crystal	space group	system	measured	theory	remark	result
Co4GeSi3	#4	+2.4% uniaxial strain along [010]	-	GFN1-xTB (tight binding)	-	volume per atom 12.7 Å³/atom
Ag2ClBr	#74	+2.4% biaxial strain in the (001) plane	-	PET-MAD-S 1.6 (machine-learned potential)	-	ΔE vs. the undeformed cell 2.584 meV/atom; average in-plane stress (tensile positive) 0.822 GPa
KSr2AsBr2	#187	-	-	PBE+D2	-	calculated Eg^dir 0.629 eV
zinc-blende AlP	F-43m	+1.5% biaxial strain in the (001) plane	unstrained AlP (F-43m): zone-centre TO phonon = 54.6 meV (300 K)	GFN1-xTB (tight binding)	without LO-TO splitting	maximum zone-center phonon frequency (no LO-TO splitting) 360 cm-1
LaB5P	#99	-	-	MACE-MPA-0 (machine-learned potential)	-	formation energy -0.39 eV/atom
HfTiSe2Te2	-	two-dimensional (2D) nanosheet, +2.4% uniaxial strain in its plane, at right angles to a shortest lattice vector, other dimensions held	-	PBE	-	vacuum work function 4.98 eV
CuSn2SbCl8	#99	-	-	PBE	doubtful: it includes the strain energy of another functional's geometry	formation energy -0.65 eV/atom
YGa5N6	#164	-	-	GW (G0W0 from PBE)	-	calculated bandgap 1.23 eV
HfVTi2O8	#65	+1.6% uniaxial strain along [100]	-	SevenNet-0 (machine-learned potential)	-	ΔE vs. the undeformed cell 2.731 meV/atom; tension-positive uniaxial stress 4.837 GPa
HfSTe	#187	on the lattice of ReSTe	-	LDA	-	DOS near EF (about ±0.2 eV) 0.713 states/eV per atom
Lu3CuS3Te2	P-62m	-	-	PBE	-	harmonic average of the effective mass of holes over crystal directions 0.664 m0
CsLiNb2Se6	#155	-	-	PBE	-	calculated density 5.229 g cm⁻³; mean nearest-neighbor separation 2.658 Å; a 7.082 Å; lattice parameter c 17.53 Å; avg. NN distance at the Cs site (3 neighbors) 3.323 Å
HfNbCSi	R3m	-	-	revTPSS	-	DOS near EF (about ±0.2 eV) 0.732 states/eV per atom; mean magnitude of the group velocity on the Fermi surface 3.299 10⁵ m/s
FeZnO2	P-6m2	-	-	LDA	not the ground state	volume per atom 10.9 Å³/atom
Zn5S3Se2	#160	-	-	PBEsol	-	harmonic average of the effective mass of holes over crystal directions 0.330 m0
NiCu7	#12	-	-	GFN1-xTB (tight binding)	-	G_VRH 18.21 GPa; polycrystalline Young's modulus (Hill) 50.52 GPa
Mo2S3Se	#44	-	Mo2S3Se (alloy, P63/mmc): optical gap = 1.79 eV (1 layer, photoluminescence)	PBE+D3(BJ)	-	calculated bandgap 0.76 eV
Cu6AuSn	#123	-	-	SevenNet-l3i5 (machine-learned potential)	-	G_VRH 30.04 GPa; polycrystalline Young's modulus (Hill) 83.75 GPa; C11 165.4 GPa; C12 113.4 GPa; C13 117.6 GPa; C33 156.2 GPa
CsBa	C2/m	+1% uniaxial strain along [010]	-	PBEsol	-	DOS near EF (about ±0.2 eV) 1.441 states/eV per atom; ΔE vs. the undeformed cell 0.065 meV/atom; tension-positive uniaxial stress 0.044 GPa
Al8P3As5	#160	-1% biaxial strain in the (0001) plane	-	PET-OMAD-S (machine-learned potential)	-	volume per atom 21.6 Å³/atom
MoReTe4	#187	-	-	PBE+D3(BJ)	-	volume per atom 24.2 Å³/atom
CaCdIn10	P6/mmm	-	-	PBE	-	volume per atom 30.1 Å³/atom
MgZnTe2	#31	-	-	HSEsol	-	calculated bandgap 2.34 eV
Na3Cl2Br	#187	+3% biaxial strain in the (0001) plane	-	PBEsol	-	static dielectric constant 7.6
Mg2Cd2Te3Se	C2	-	-	HSE06@PBE	-	calculated bandgap 2.21 eV
CsAu3Se2	P-3m1	-	-	PBE	-	formation energy -0.49 eV/atom
epsilon-Ti2N	-	-	volume = 12.37 Å³/atom (diffraction)	r2SCAN	-	volume per atom 12.3 Å³/atom
TlBiS2	#187	-	-	r2SCAN	-	DOS near EF (about ±0.2 eV) 0.232 states/eV per atom; mean magnitude of the group velocity on the Fermi surface 3.386 10⁵ m/s
Ba2AlNbO6	#225	-	-	SevenNet-0 (machine-learned potential)	without LO-TO splitting	maximum zone-center phonon frequency (no LO-TO splitting) 727 cm-1
Sn2SSe3	#10	+2.4% biaxial strain in the (001) plane	-	PBE+D3(BJ)	-	a 6.729 Å; lattice constant b 3.891 Å; lattice parameter c 11.59 Å; calculated density 5.542 g cm⁻³; mean nearest-neighbor separation 2.709 Å; minimum first-shell coordination distance d_min of Se 2.738 Å
Ni3Cu3Sn2	#166	at 15 GPa	-	PBE	-	volume per atom 12.6 Å³/atom
GeSc2TeS3	#44	-	-	LDA	-	maximum first-shell Te–neighbour separation r_max 2.918 Å